{"compound": "Mg2CdZnS4", "space_group": "P4mm", "method": "PBEsol", "hole mass (harmonic mean over directions) [m_e]": 0.421}
{"compound": "SnZrSr2O6", "space_group": "Fm-3m", "method": "PBEsol", "lattice constant a [Å]": 8.184, "density [g/cm³]": 5.831, "mean distance to the nearest neighbour [Å]": 2.210}
{"compound": "orthorhombic tridymite (SiO2)", "space_group": "C2221", "system": "+3% uniaxial strain along [010]", "method": "non-SCC DFTB (tight binding)", "energy relative to the unstrained cell [meV/atom]": 3.280, "uniaxial stress, positive in tension [GPa]": 2.731}
{"compound": "AgPd", "space_group": "P3m1", "system": "-2.4% biaxial strain in the (11-20) plane", "method": "PBE", "lattice constant a [Å]": 2.818, "lattice constant c [Å]": 9.150, "density [g/cm³]": 11.01, "mean distance to the nearest neighbour [Å]": 2.784, "shortest distance from Pd to its first shell of neighbours [Å]": 2.764, "longest distance from Pd to its first shell of neighbours [Å]": 2.936}
{"compound": "Sn2Mn", "space_group": "I4/mcm", "system": "-1.5% biaxial strain in the (100) plane", "method": "PBEsol", "volume [Å³/atom]": 18.3, "expt.": "unstrained Sn2Mn (I4/mcm): volume = 19.94 Å³/atom (157 K, diffraction)"}
{"compound": "Sn2Au7Rb4", "space_group": "R-3m", "method": "PBE", "density of states within about 0.4 eV of the Fermi level [states/eV per atom]": 0.263}
{"compound": "CdPbSeTe", "space_group": "R3m", "system": "+1.5% uniaxial strain along [11-20]", "method": "SevenNet-0 (machine-learned potential)", "energy relative to the unstrained cell [meV/atom]": 0.644, "uniaxial stress, positive in tension [GPa]": 0.468}
{"compound": "ordered FeSn0.25Si0.75", "space_group": "R3", "method": "PET-OMat-S (machine-learned potential)", "bulk modulus [GPa]": 151}
{"compound": "Zn4Pd3Ag", "space_group": "R-3m", "system": "at 2 GPa", "method": "PBEsol", "lattice constant a [Å]": 5.649, "lattice constant c [Å]": 12.30, "density [g/cm³]": 10.09, "mean distance to the nearest neighbour [Å]": 2.620, "shortest distance from Ag to its first shell of neighbours [Å]": 2.620, "longest distance from Ag to its first shell of neighbours [Å]": 2.824}
{"compound": "Mn4O3S3", "space_group": "R32", "system": "+1.5% biaxial strain in the (0001) plane", "method": "HSEsol", "remark": "doubtful: the step to a band edge, which was taken from another method's bands, may not hold here", "theoretical band gap [eV]": 0.67}
{"compound": "Zr2PbBaO6", "space_group": "P4/mmm", "system": "on the lattice of BaPbTi2O6", "method": "PBE", "mean distance to the nearest neighbour [Å]": 2.157, "mean distance from the Zr site to its 6 nearest neighbours [Å]": 1.996}
{"compound": "ZrN", "space_group": "P63/mmc", "method": "LDA", "remark": "doubtful", "mean Fermi velocity [10⁵ m/s]": 4.596}
{"compound": "SnPbBa2O6", "space_group": "P4/mmm", "system": "+1.5% biaxial strain in the (001) plane", "method": "PBE", "remark": "doubtful", "density of states within about 0.2 eV of the Fermi level [states/eV per atom]": 0.105}
{"compound": "ZnK4P2", "space_group": "C2221", "method": "LDA", "volume [Å³/atom]": 28.9, "expt.": "ZnK4P2 (R-3m): volume = 34.53 Å³/atom (diffraction)"}
{"compound": "Mg2GeSiO6", "space_group": "Cc", "method": "PBEsol", "mean electron mass [m_e]": 0.43}
{"compound": "Bi3SbTe6", "space_group": "R3m", "system": "+0.5% biaxial strain in the (001) plane", "method": "PBE+D3(BJ)", "volume [Å³/atom]": 33.2}
{"compound": "OsNa4N2S", "space_group": "P4/mmm", "method": "PBEsol", "volume [Å³/atom]": 16.1}
{"compound": "WZrS2", "space_group": "Pmm2", "system": "-2% uniaxial strain along [010]", "method": "PBE", "longest distance from S to its first shell of neighbours [Å]": 2.578, "mean transverse strain [%]": 0.718}
{"compound": "Zn2Cu3Ca", "space_group": "Cmmm", "system": "-3% biaxial strain in the (010) plane", "method": "PBE", "volume [Å³/atom]": 15.7}
{"compound": "Bi2Ba2Se5", "space_group": "P-3m1", "method": "LDA", "volume [Å³/atom]": 30.4}
{"compound": "ordered Na0.25Li1.75O", "space_group": "Cm", "system": "-0.5% biaxial strain in the (010) plane", "method": "PBE", "remark": "doubtful", "hole mass (harmonic mean over directions) [m_e]": 1.918}
{"compound": "ordered Ge0.25Si0.75", "space_group": "R3", "method": "LDA", "remark": "doubtful: it includes the strain energy of another functional's geometry", "energy of formation [eV/atom]": 0.02}
{"compound": "Co6NbW", "space_group": "P4/mmm", "method": "PET-OMat-S (machine-learned potential)", "energy of formation [eV/atom]": -0.11}
{"compound": "AuCsO2", "space_group": "P63/mmc", "method": "PBEsol", "volume [Å³/atom]": 16.5}